{"formula": "GeSi2O6", "sg": "C222", "case": "at 8 GPa", "xc": "DFT-PBE", "remark": "doubtful", "minimum distance from Ge to its nearest neighbors [Å]": 1.724, "maximum first-shell Ge–neighbour separation r_max [Å]": 1.724}
{"formula": "GaAlSb2", "sg": "P3m1", "case": "+1% uniaxial strain along [1-100]", "xc": "DFT (LDA)", "softest optical mode frequency at q = 0 (negative if unstable) [cm-1]": 40.40}
{"formula": "monoclinic TaTi3O8", "sg": "P2/m, no. 10", "xc": "DFT-PBE", "maximum spin magnetic moment on a single atom [μB]": 0.315}
{"formula": "tetragonal NbTaK2O6", "sg": "P4/mmm, no. 123", "case": "under 4 GPa pressure", "xc": "HSE06@PBE", "calculated band gap [eV]": 3.6, "experimental value": "KTa0.5Nb0.5O3 (alloy) at ambient pressure: band gap 3.6 eV"}
{"formula": "monoclinic VNb2TaO10", "sg": "Pm, no. 6", "case": "uniaxial [010] strain of -2%", "xc": "DFT-r2SCAN", "maximum first-shell V–neighbour separation r_max [Å]": 2.042, "average lateral strain [%]": 0.627}
{"formula": "dhcp Al", "case": "initially P63/mmc", "xc": "LAK", "mean atomic volume [Å3/atom]": 16, "experimental value": "Al (Fm-3m): volume 16.41 Å³/atom (diffraction)"}
{"formula": "tetragonal CoFeB2", "sg": "I-4m2, no. 119", "case": "uniaxial [100] strain of +1%", "xc": "DFT-PBEsol", "calculated band gap [eV]": 0.0}
{"formula": "hexagonal Cu3Ge", "sg": "P-6m2, no. 187", "case": "(0001) plane strained biaxially by +0.75%", "xc": "DFT-PBE", "DOS near E_F (about ±0.2 eV) [states/eV per atom]": 0.294, "⟨v_F⟩ [10⁵ m/s]": 9.840, "⟨σ_∥⟩ (tension positive) [GPa]": 1.236}
{"formula": "wolframite WNiO4", "xc": "SevenNet-l3i5 (machine-learned potential)", "remark": "not the ground state; without LO-TO splitting", "ω_max(Γ) [cm-1]": 846, "experimental value": "highest zone-centre phonon 887 cm⁻¹ (powder, Raman scattering)"}
{"formula": "orthorhombic AlInAsP", "sg": "Pmm2, no. 25", "case": "uniaxial [100] strain of -2%", "xc": "PET-OMAD-S (machine-learned potential)", "mean atomic volume [Å3/atom]": 24}
{"formula": "rhombohedral ZnCdSe2", "sg": "R3m, no. 160", "xc": "DFT (LDA)", "softest optical mode frequency at q = 0 (negative if unstable) [cm-1]": 40.96}
{"formula": "trigonal Zr2HfN3", "sg": "P-3m1, no. 164", "xc": "PET-MAD-S 1.6 (machine-learned potential)", "bulk modulus B_0 [GPa]": 212}